Au, (001) facet, 6.1 Å thick film | optB88-vdW | computed bandgap energy 0.0 eV; vs measured: bulk Au (Fm-3m): band gap 0 eV (a metal, no gap)
InN | HSE06 | computed bandgap energy 0.7 eV; vs measured: band gap 0.7 eV (photoluminescence)
TiGeN2O [Cc] | PBEsol | computed bandgap energy 2.6 eV
3R-MoTe$_{2}$, nanosheet, 3-layer slab | HSE06@PBE | computed bandgap energy 1.3 eV; vs measured: MoTe2 (phase not stated): optical gap 1.1 eV (monolayer, A-exciton energy)
beta-Si$_{3}$N$_{4}$ | PBEsol | computed bandgap energy 4.2 eV; vs measured: Si3N4 (amorphous): band gap 5.0 eV (approximate value)
orthorhombic In$_{4}$GaP$_{5}$ [No. 44] | HSE06@PBE | computed bandgap energy 1.5 eV; vs measured: Ga0.2In0.8P (alloy, F-43m): band gap 1.54 eV (single crystal, 300 K, direct, absorption)
SnSSe [P63mc], sheet, 4 layers | HSEsol | computed bandgap energy 1.1 eV; vs measured: SnSSe (alloy, P-3m1): band gap 1.59 eV (nanostructure, diffuse reflectance)
rhombohedral GeBi$_{2}$Te$_{4}$ [No. 160], nanosheet, 1 monolayer | HSE06 | computed bandgap energy 0.6 eV; vs measured: bulk GeBi2Te4 (trigonal, R-3m): band gap 0.19 eV
rhombohedral Al$_{2}$PAs [No. 160], (11-20) facet, 11.8 Å thick film | RPBE | computed bandgap energy 1.1 eV
corundum-type In$_{2}$O$_{3}$ | HSE06@PBE | computed bandgap energy 2.7 eV; vs measured: optical gap 3.7 eV (corundum (α))
GaScO3 [R32] | PBEsol | computed bandgap energy 3.8 eV
tetragonal KInTe$_{2}$ [No. 140], (101) facet, 5.7 Å thick film | HSE06@PBE | computed bandgap energy 2.5 eV